At the r2SCAN level, inverse perovskite Sr3PbN shows a bulk modulus B_0 of 44 GPa.

According to r2SCAN, C40 vanadium disilicide in P6222, hexagonal (non-spin-polarized) has a bulk modulus B_0 of 189 GPa. Measurements on VSi2 (P6222) find a bulk modulus of 167.2 GPa (single crystal, Hill average of measured single-crystal elastic constants).

At the r2SCAN level, tetragonal AlReTcO6 in P42nm, tetragonal shows a bulk modulus B_0 of 265 GPa.

At the r2SCAN level, NiVN in P3m1 shows a bulk modulus B_0 of 249 GPa.

At the r2SCAN level, AlBO3 in C2/c shows a bulk modulus B_0 of 266 GPa. Experimentally, AlBO3 (R-3c) has a bulk modulus of 207.2 GPa (synchrotron powder XRD in a diamond anvil cell at room temperature).

According to PBE, pyrite-type SiN2 has a bulk modulus B_0 of 321 GPa. Experimentally, it has a bulk modulus of 354 GPa.

At the PBE level, cubic Li6OS2 in Fm-3m, cubic shows a bulk modulus B_0 of 36 GPa.

At the r2SCAN level, triclinic Cu3Ru4O12 in P-1, triclinic shows a bulk modulus B_0 of 126 GPa.

At the r2SCAN level, RbAuTe in P63/mmc shows a bulk modulus B_0 of 31 GPa.

According to r2SCAN, tetragonal LaBC5 in I41md, tetragonal has a bulk modulus B_0 of 216 GPa.

At the r2SCAN level, KBaRe2O6 in P4/mmm shows a bulk modulus B_0 of 206 GPa.

According to PBE, orthorhombic sodium hydroxide in Pnma, orthorhombic has a bulk modulus B_0 of 17 GPa.

At the r2SCAN+rVV10 level, monoclinic ZnIn2Br4 in P21, monoclinic shows a bulk modulus B_0 of 15 GPa.

At the r2SCAN level, monoclinic cobalt phosphosulfide in P21/c, monoclinic (non-spin-polarized) shows a bulk modulus B_0 of 156 GPa.

According to r2SCAN, tetragonal ScIr4InAs in P4/mmm, tetragonal has a bulk modulus B_0 of 208 GPa.

At the PBE level, Mo5B3 in I4/mcm shows a bulk modulus B_0 of 296 GPa.

At the PBE level, tetragonal EuNi4B4 in P42/n, tetragonal shows a bulk modulus B_0 of 178 GPa.

At the r2SCAN level, orthorhombic BaGdCuTe3 in Cmcm, orthorhombic shows a bulk modulus B_0 of 38 GPa.

At the r2SCAN+rVV10 level, CrVO4-type titanium(III) phosphate shows a bulk modulus B_0 of 109 GPa. In the lab, it shows a bulk modulus of 72 GPa (single crystal, room-temperature X-ray diffraction under pressure).

According to r2SCAN, LiBeF3 in Pnma has a bulk modulus B_0 of 117 GPa.

According to r2SCAN, rhombohedral EuTa2W2C5 in R-3m, rhombohedral has a bulk modulus B_0 of 278 GPa.

According to r2SCAN+rVV10, trigonal NaTl3Be2F8 in P-3m1, trigonal has a bulk modulus B_0 of 46 GPa.

According to r2SCAN, perovskite EuPdH3 has a bulk modulus B_0 of 95 GPa.

At the PBE level, tetragonal Ta2Ru5SnB2 in P4/mbm, tetragonal shows a bulk modulus B_0 of 264 GPa.